First-principles data

mBJ run on SrPbTi2O6 (space group Pmm2) finished: theoretical band gap = 3.2 eV [observed: Pb0.5Sr0.5TiO3 (alloy): optical gap 3.55 eV (film)]
r²SCAN run on cubic lead zirconium oxide (space group Pm3̄m) finished: mean electron effective mass = 0.29 electron masses
GGA-PBEsol run on TiZrN₂O (space group Cm), at 10 GPa finished: lattice constant a = 12.95 Å, lattice constant b = 3.134 Å, lattice constant c = 7.876 Å, density = 5.838 g/cm³, mean distance to the nearest neighbour = 2.008 Å, shortest distance from N to its first shell of neighbours = 1.902 Å
PBEsol0 run on ScFeO₃ (space group R32) finished: theoretical smallest direct gap = 4.768 eV, largest spin moment on one atom = 3.947 μB [observed: ScFeO3 (R3c): ordered moment 3.71 μB (for Fe, roughly, at 5 K)]
GGA-PBEsol run on TiZr₅N₆ (space group C2/m) finished: density of states within about 0.4 eV of the Fermi level = 0.361 states/eV per atom
PBEsol+D3(BJ) run on wurtzite silicon carbide, -0.75% biaxial strain in the (10-10) plane finished: volume = 10 Å³ per atom [observed: unstrained SiC (P63mc): volume 10.34 Å³/atom (diffraction)]
PBE+D3(BJ) run on Zn2CdPb (space group F-43m) (remark: doubtful) finished: density of states within about 0.2 eV of the Fermi level = 0.370 states/eV per atom
PET-OMAD-S (machine-learned potential) run on Y₃GaN₄ (space group P4̄3m) finished: shear modulus (Hill average) = 29.13 GPa, Young's modulus (Hill average) = 81.05 GPa, elastic constant C11 = 151.2 GPa, elastic constant C12 = 111.1 GPa, elastic constant C44 = 37.45 GPa
SevenNet-l3i5 (machine-learned potential) run on MgCdZn2O4 (space group Pm) finished: shear modulus (Hill average) = 33.93 GPa, Young's modulus (Hill average) = 92.60 GPa
LDA run on copper aluminum telluride (space group P3m1), at 4 GPa finished: theoretical band gap = 0.0 eV [observed: CuAlTe2 (I-42d) at ambient pressure: band gap 2.06 eV (approximate)]
rev-vdW-DF2 run on ReTaS₄ (space group P6̄m2) finished: density of states within about 0.2 eV of the Fermi level = 0.730 states/eV per atom
non-SCC DFTB+LJ (tight binding) run on carbon, two-dimensional (2D) nanosheet, +2% uniaxial strain in its plane, at right angles to a shortest lattice vector (remark: doubtful: the k-mesh, or the interpolation on it, may be too coarse) finished: energy relative to the unstrained cell = 11.57 meV/atom, uniaxial stress, positive in tension = 7.279 N/m
LDA run on PdLi₂O₂ (space group C2/c) (remark: doubtful: it includes the strain energy of another functional's geometry) finished: formation energy = -1.4 eV per atom
r²SCAN run on Ge2InGaSe5 (space group P3m1) (remark: doubtful) finished: density of states within about 0.2 eV of the Fermi level = 0.062 states/eV per atom
r²SCAN run on ZrHfSi₂O₈ (space group C2/m) finished: formation energy = -3.1 eV per atom
r²SCAN run on ZrGa2-type Al₂Ti, -2.4% biaxial strain in the (001) plane finished: density of states within about 0.2 eV of the Fermi level = 0.368 states/eV per atom, energy relative to the unstrained cell = 14.13 meV/atom, mean in-plane stress, positive in tension = -6.236 GPa
GGA-PBEsol run on NbTaCN (space group P6̄m2), -2% biaxial strain in the (0001) plane finished: density of states within about 0.2 eV of the Fermi level = 0.467 states/eV per atom, energy relative to the unstrained cell = 21.61 meV/atom, mean in-plane stress, positive in tension = -15.92 GPa
LDA run on CoFeMn₂ (space group Pmm2), +2% uniaxial strain along [001] (remark: doubtful) finished: density of states within about 0.2 eV of the Fermi level = 1.173 states/eV per atom, mean Fermi velocity = 2.705 10⁵ m/s
PET-OMat-S (machine-learned potential) run on NiPt7Si8 (space group Pm) finished: formation energy = -0.6 eV per atom
LDA run on ordered AlP₀.₅As₀.₅ (space group P4̄m2), +5.4% shear strain between [100] and [001] (remark: without LO-TO splitting) finished: highest zone-center phonon frequency = 427 cm⁻¹
PW91 run on RhFe (space group Pm-3m), on the lattice of CoFe finished: net magnetic moment = 1.6 μB per atom [observed: unstrained RhFe (CsCl-type, Pm-3m): saturation moment per atom 1.85 μB (polycrystal, 52.0 at.% Rh; high-temperature ferromagnetic phase, extrapolated to 0 K, magnetization)]
PET-OMAD-S (machine-learned potential) run on Ti₂ZrBa₃O₉ (space group Pmm2), +2% uniaxial strain along [001], other dimensions held finished: energy relative to the unstrained cell = 2.747 meV/atom, uniaxial stress, positive in tension = 3.098 GPa
GGA-PBE run on ZnCd₃S₂Se₂ (space group Pm), +0.75% uniaxial strain along [010] finished: lattice constant a = 6.894 Å, lattice constant b = 4.215 Å, lattice constant c = 7.257 Å, density = 4.920 g/cm³, mean distance to the nearest neighbour = 2.515 Å, shortest distance from Se to its first shell of neighbours = 2.496 Å
MACE-MPA-0 (machine-learned potential) run on Hg₅S₂SeTe₂ (space group I4mm) finished: volume = 26 Å³ per atom
GGA-PBE run on CdCaCl₄, two-dimensional (2D) nanosheet finished: ionization potential = 8.0 eV
PBE+D3(BJ) run on Ga₂InB₂As₅ (space group I4̄m2), on the lattice of InGa2B2P5 (remark: doubtful: the gap is so narrow that the bands may be crossed or inverted) finished: theoretical smallest direct gap = 0.073 eV
SCAN run on PdNi (space group P-6m2), +2.25% biaxial strain in the (10-10) plane finished: theoretical band gap = 0.0 eV
GGA-PBE run on GaInNAs (space group Pmm2) finished: lowest optical phonon at the zone centre (negative if imaginary) = 81.77 cm⁻¹
GGA-PBEsol run on MnRbTe₂ (space group I4̄m2) finished: net magnetic moment = 1.0 μB per atom
GFN1-xTB (tight binding) run on ordered WS₁.₅Se₀.₅ (space group P3m1), +3% uniaxial strain along [11-20] finished: mean electron effective mass = 0.57 electron masses
PBE+SOC run on Ga3AlO6 (space group Cm), -0.5% biaxial strain in the (100) plane finished: theoretical smallest direct gap = 2.423 eV [observed: Al0.5Ga1.5O3 (alloy, monoclinic beta, C2/m): band gap 5.15 eV (film, XPS energy loss onset)]
PET-OMat-S (machine-learned potential) run on ZnHF (space group F4̄3m) (remark: without LO-TO splitting) finished: highest zone-center phonon frequency = 643 cm⁻¹